Q: What does MACE-MPA-0 (machine-learned potential) give for CaCo2SiPb (space group I4mm) (remark: without LO-TO splitting)?
A: The highest optical phonon frequency at Γ is 357 1/cm.

Task: estimate the GGA-PBEsol result for K2NaZnF6 (space group I4/m) (remark: without LO-TO splitting).
Answer: highest optical phonon frequency at Γ 463 1/cm

Task: estimate the GGA-PBEsol result for Li7TaO6 (space group R3) (uniaxial [0001] strain of +2.4%, laterally clamped) (remark: without LO-TO splitting).
Answer: highest optical phonon frequency at Γ 726 1/cm

Task: estimate the HSE06 hybrid DFT result for Sr2Pd2Ag (space group Immm) (remark: without LO-TO splitting).
Answer: highest optical phonon frequency at Γ 148 1/cm

Task: estimate the SevenNet-0+D3(BJ) (machine-learned potential) result for Y4S3O4 (space group Amm2) (remark: without LO-TO splitting).
Answer: highest optical phonon frequency at Γ 554 1/cm

Task: estimate the GGA-PBEsol result for NaLiNb2S4 (space group P-3m1) (remark: without LO-TO splitting).
Answer: highest optical phonon frequency at Γ 435 1/cm

Q: What does GGA-PBEsol give for LaNiZnGe (space group R3m) (remark: without LO-TO splitting)?
A: The highest optical phonon frequency at Γ is 246 1/cm.

Task: estimate the GGA-PBEsol result for VW2 (space group P-3m1) (remark: without LO-TO splitting).
Answer: highest optical phonon frequency at Γ 271 1/cm

Task: estimate the r2SCAN meta-GGA result for RbAgMgCl4 (space group I4mm) (with the lattice vectors of RbKMgCl4) (remark: without LO-TO splitting).
Answer: highest optical phonon frequency at Γ 325 1/cm

Task: estimate the PET-OMat-S (machine-learned potential) result for MnIrGa (space group I4mm) (with the lattice vectors of MnCoGa) (remark: without LO-TO splitting).
Answer: highest optical phonon frequency at Γ 278 1/cm

Task: estimate the HSE06 hybrid DFT result for MgScAgNi (space group F-43m) (remark: without LO-TO splitting).
Answer: highest optical phonon frequency at Γ 262 1/cm

Q: What does CHGNet 0.3.0 (machine-learned potential) give for Rb2VCl3F (space group Immm) (+2.4% uniaxial strain parallel to [001]) (remark: not the ground state; without LO-TO splitting)?
A: The highest optical phonon frequency at Γ is 323 1/cm.

Q: What does AM05 give for W (space group P6/mmm) (remark: without LO-TO splitting)?
A: The highest optical phonon frequency at Γ is 176 1/cm.

Q: What does Stillinger-Weber (force field) give for HgZn2Te3 (space group C2221) (remark: without LO-TO splitting)?
A: The highest optical phonon frequency at Γ is 269 1/cm.

Task: estimate the EAM (force field) result for AgCu5 (space group P4/mmm) (uniaxial [110] strain of +1.5%, laterally clamped) (remark: without LO-TO splitting).
Answer: highest optical phonon frequency at Γ 246 1/cm

Q: What does HSE06 hybrid DFT give for AgCuZnSiSe4 (space group I-4) (biaxially strained by -1% in the (100) plane) (remark: without LO-TO splitting)?
A: The highest optical phonon frequency at Γ is 416 1/cm.

Q: What does PET-OMAD-S (machine-learned potential) give for ScTaP2 (space group I4_1/amd) (remark: without LO-TO splitting)?
A: The highest optical phonon frequency at Γ is 404 1/cm.

Task: estimate the bond-order (force field) result for ordered CdSe0.5Te0.5 (space group I-42d) (remark: without LO-TO splitting).
Answer: highest optical phonon frequency at Γ 221 1/cm

Task: estimate the HSE06 hybrid DFT result for Cu2In (space group Cmcm) ((001) biaxial strain, ε∥ = +1.5%, ε⊥ = 0) (remark: without LO-TO splitting).
Answer: highest optical phonon frequency at Γ 195 1/cm

Experimentally, Cu3PS4 (Pmn21) has a highest zone-centre phonon of 539 cm⁻¹ (298 K, A' mode, IR and Raman).
Q: What does r2SCAN meta-GGA give for Cu3PS4 (space group P-43m) (remark: without LO-TO splitting)?
A: The highest optical phonon frequency at Γ is 435 1/cm.

Q: What does SevenNet-0+D3(BJ) (machine-learned potential) give for ThSeF2 (space group Pmmn) (on the lattice of ThSF2) (remark: without LO-TO splitting)?
A: The highest optical phonon frequency at Γ is 404 1/cm.

Q: What does HSE06 hybrid DFT give for NiAuAl2 (space group R3m) (remark: without LO-TO splitting)?
A: The highest optical phonon frequency at Γ is 352 1/cm.

In experiments on unstrained BiVO4 (I41/amd), the highest zone-centre phonon is 858 cm⁻¹ (Raman).
Task: estimate the HISS result for tetragonal zircon BiVO4 (space group I41/amd) (+2.25% biaxial strain in the (001) plane) (remark: without LO-TO splitting).
Answer: highest optical phonon frequency at Γ 920 1/cm

Task: estimate the r2SCAN meta-GGA result for BaPdAsO6 (space group P312) (remark: without LO-TO splitting).
Answer: highest optical phonon frequency at Γ 683 1/cm

Task: estimate the GGA-PBEsol result for ZrCuSi2 (space group P4/nmm) (remark: without LO-TO splitting).
Answer: highest optical phonon frequency at Γ 365 1/cm

Task: estimate the GGA-PBEsol result for ordered Mg0.5Zn0.5Zr (space group P4mm) (remark: without LO-TO splitting).
Answer: highest optical phonon frequency at Γ 236 1/cm

Q: What does r2SCAN meta-GGA give for Nb6Pt3CuNi2 (space group C2/m) (at 20 GPa) (remark: without LO-TO splitting)?
A: The highest optical phonon frequency at Γ is 307 1/cm.

Task: estimate the GGA-PBEsol result for Na2SnSTe2 (space group P3m1) (remark: without LO-TO splitting).
Answer: highest optical phonon frequency at Γ 233 1/cm

Task: estimate the MACE-MPA-0 (machine-learned potential) result for BaAl2PbO6 (space group R-3) (remark: without LO-TO splitting).
Answer: highest optical phonon frequency at Γ 552 1/cm

Q: What does PET-MAD-S 1.6 (machine-learned potential) give for BaMgAg (space group I4/mmm) (remark: without LO-TO splitting)?
A: The highest optical phonon frequency at Γ is 210 1/cm.

Q: What does r2SCAN meta-GGA give for LaLu3O6 (space group Pmn21) (+1% biaxial strain in the (100) plane) (remark: without LO-TO splitting)?
A: The highest optical phonon frequency at Γ is 594 1/cm.

Measurements on PbO2 (P42/mnm) find a highest zone-centre phonon of 653 cm⁻¹ (Raman).
Task: estimate the GGA-PBEsol result for beta-PbO2 (space group P42/mnm) (remark: without LO-TO splitting).
Answer: highest optical phonon frequency at Γ 615 1/cm